First-principles data

| crystal | symmetry | expt. | theory | remark | result |
|---|---|---|---|---|---|
| ordered Hg0.5Zn0.5Se0.5S0.5 | R3m, rhombohedral | - | r²SCAN+rVV10 | - | G-modulus 20 GPa; modulus of elasticity in tension 54 GPa |
| ZnIn5O8 | F-43m, cubic | - | r2SCAN | - | G-modulus 51 GPa; modulus of elasticity in tension 138 GPa |
| sulvanite-type Cu3TaSe4 | - | - | Boltzmann equation in r²SCAN+rVV10 | - | relative coherence contribution to the lattice thermal conductivity at 300 K (BTE, r2SCAN) 1.48 %; max-to-min anisotropy ratio of the phonon thermal conductivity at 300 K from r²SCAN BTE calculations 1.00; κ_lat along the lowest-conductivity axis (T = 300 K, BTE, r²SCAN) 6.29 W/mK; r2SCAN Boltzmann-equation mean phonon linewidth relative to frequency at 300 K 1.84 %; direction-averaged lattice contribution to the thermal conductivity at 300 K from Boltzmann transport theory at the r2SCAN level 6.29 W/mK |
| Mg3NiO4 | Pm-3m | - | r2SCAN | without LO-TO splitting | highest Γ-point phonon frequency 539 cm-1 |
| SiTe2 | C2/c | - | AMSET without the carriers' screening of phonons (r²SCAN's bands fitted to HSE06's, with spin-orbit coupling) | - | p-type carrier mobility at 600 K computed with AMSET 48 cm2/V·s; maximum p-type power factor at 600 K from AMSET 6.5 μW/(cm K²); Seebeck coefficient calculated with AMSET at 600 K and a hole concentration of 10¹⁹ cm⁻³ 292 uV/K; maximum p-type thermoelectric figure of merit at 600 K (assumed κ_L) 0.33; AMSET-calculated p-type mobility at 600 K along the axis with the second-highest mobility 42 cm2/V·s; Fröhlich scattering rate for holes in the pristine material at 600 K 58.2 per ps |
| 2H-BaNiO3 | - | - | r2SCAN | - | bulk elastic modulus 99 GPa |
| Cs3Mn3V4O16 | P-1, triclinic | - | r²SCAN+U | - | ρ 3.89 g/cm³; decomposition energy (negative if stable) -18 meV atom⁻¹ |
| beta-SeO2 | Pmc21 | SeO2 (P42/mbc): volume 14.58 Å³/atom (139 K, diffraction) | HSE06+D3 | - | volume 14 Å^3/atom |
| Gd2MoO6 | C2/c | - | r²SCAN+U | - | mean free path at which the normalized cumulative κ_ph reaches 0.5 at 300 K in r²SCAN+U BTE calculations 26.2 nm; r2SCAN+U BTE 4ph share of heat-carrying phonon scattering at T = 300 K 4.7 %; enhancement of lattice thermal conductivity by isotopic purification at 300 K (r2SCAN+U) 0.4 % |
| yavapaiite-type BaGe(PO4)2 | C2/m, monoclinic | - | HSE06, of the electrons alone, at long wavelengths | - | birefringence Δn 0.027; refractive index 1.651 |
| ZnIn2TeS3 | P2/m, monoclinic | - | AMSET without the carriers' screening of phonons (r²SCAN's bands fitted to HSE06's, with spin-orbit coupling) | - | μ_n at 600 K from AMSET 53 cm2/V·s; AMSET power factor at 600 K and optimal electron doping 7.5 μW/(cm K²); AMSET-predicted Seebeck coefficient α at 600 K for 10¹⁹ cm⁻³ electron doping -208 uV/K; maximum n-type thermoelectric figure of merit at 600 K for an assumed κ_L 0.22; second-best-axis μ_n at 600 K computed with AMSET 49 cm2/V·s; Fröhlich scattering rate for electrons in the pristine material at 600 K 111.8 per ps |
| spinel Mg2GeO4 | - | density 4.389 g/cm³ (spinel, single crystal, 298 K); Mg2GeO4 (spinel, Fd-3m): optical gap 5.1 eV (film, spectroscopic ellipsometry) | r²SCAN0 | - | theoretical E_g (direct) 6.70 eV; theoretical band gap with SOC 6.69 eV; ρ 4.48 g/cm³; decomposition energy (negative if stable) -23 meV atom⁻¹ |